GeSi<sub>2</sub>(001) surface (No. 12), 4.5 Å slab, dangling bonds saturated with H; HSE06@PBE; ionization energy 5.47 eV
monoclinic hafnium oxide(001) surface (No. 14), 7.9 Å thick film; HSE06@PBE; electron affinity 2.33 eV; vs experimental value: HfO2 (phase not stated): electron affinity 2.5 eV
ordered Hf<sub>0.5</sub>Ti<sub>0.5</sub>O<sub>2</sub>(110) surface (No. 109), 7.1 Å thick film; DFT (PBEsol); ionization energy 7.60 eV
Zr2SSeTe2 (P3m1), Br substituting for Te (site 1 of 2), 1 in 8; PBE+D3(BJ); substitution energy -1.28 eV
Si<sub>3</sub>GeSn<sub>2</sub> (No. 44); PET-MAD-S 1.6 (machine-learned potential); volume 25.2 A^3/atom
HfTi<sub>3</sub>C<sub>2</sub>N<sub>2</sub> (No. 25), Vac<sub>Hf</sub><sup>0</sup>, vs. pure elements, 32 atoms/cell; DFT (LDA) (remark: doubtful: it includes the strain energy of another functional's geometry); E<sub>form</sub> 6.74 eV
ordered Ga<sub>0.25</sub>Al<sub>0.75</sub>N(010) surface (No. 8), 7.8 Å thick film; DFT (PBEsol); computed smallest valence-to-conduction band gap at the same k-point 2.453 eV; vs experimental value: Ga0.25Al0.75N (alloy, wurtzite, P63mc): band gap 5.25 eV (film, 300 K, deep-UV photoluminescence)
Ti<sub>3</sub>Co<sub>3</sub>Ge<sub>2</sub>Si (No. 143), Vac<sub>Ge</sub><sup>0</sup> (next to 3 Co and 6 Ti), vs. pure elements, 27 atoms/cell; MACE-MPA-0 (machine-learned potential); E<sub>form</sub> 3.09 eV
intermetallic MgAg<sub>2</sub>(001) surface (No. 63), 11.9 Å thick film; DFT (PBEsol); average nearest-neighbor distance 2.828 Å; film thickness t from the outermost nuclear positions 9.817 Å; minimum interatomic distance 2.813 Å
Bi<sub>2</sub>Sb<sub>2</sub>SeTe<sub>5</sub> (No. 6); DFT (LDA) (remark: doubtful: it includes the strain energy of another functional's geometry); E<sub>f</sub> -0.17 eV per atom
ordered Ga<sub>0.8</sub>Al<sub>0.2</sub>P (No. 82); DFT (r2SCAN); electron effective mass m* 0.33 m0
theta-tantalum nitride (No. 187); DFT (r2SCAN); unit-cell parameter a 2.941 Å; c lattice constant 2.889 Å; vs experimental value: a = 2.933, c = 2.864 Å (WC type, formed under pressure)